compound  symmetry  case  method  remark  computed band gap [eV]  measured
TaNb10  C2/m  (110) surface, 9.6 Å film  HSE  -  0.0  -
SrLaNiO4  I4mm  (100) surface, 5.7 Å film  HSE  -  0.0  -
(100)-oriented MgLaPd₂Zn surface  I4̄m2, tetragonal  film thickness 4.0 Å  HSE  -  0.0  -
RuPdGa2  -  (110) film, about 9 Å thick, with Al for the outermost Ga  HSE  -  0.0  -
BiAs₃Se₆  P2₁/m, monoclinic  -  HSE  -  1.0  -
(010)-oriented Ca₂Pd₂Ge surface  C2/c, monoclinic  film thickness 11.2 Å  HSE  -  0.0  -
BaCaIrGa  R3m  (11-20) surface, 8.6 Å film  HSE  -  0.0  -
digallium pentatelluride (Ga₂Te₅)  I4/m, tetragonal  (101) face, film thickness 10.3 Å  HSE  -  1.5  Ga2Te5 (I4/m): smallest direct gap 1.36 eV (film, optical absorption corrected for scattering)
(010)-oriented W₄Mo₄Cr surface  Fmmm, orthorhombic  film thickness 9.3 Å  HSE  -  0.0  -
Cs₂ZnSnSe₄  I4̄2m, tetragonal  -  HSE  -  2.7  -
Sc₃Rh  Pnma, orthorhombic  -  HSE12s  -  0.0  Sc3Rh (phase not stated): band gap 0 eV (a metal, no gap)
(101̄0)-oriented ScZr₂N₃ surface  P3̄m1, trigonal  film thickness 8.3 Å  r2SCAN+SOC  -  0.0  -
LaSc₃As₄Te₄  Pm, monoclinic  -  CAM-B3LYP  doubtful  2.4  -
(001)-oriented IrSbTe surface  P2₁3, cubic  film thickness 9.6 Å  N12-SX  -  0.7  -
Fr₆Rb₂Cu₅Ag₃  Fmmm, orthorhombic  -  HSE  -  0.0  -
(010)-oriented FeIr₄Rh₃ surface  C2/m, monoclinic  film thickness 5.4 Å  r²SCAN  -  0.0  -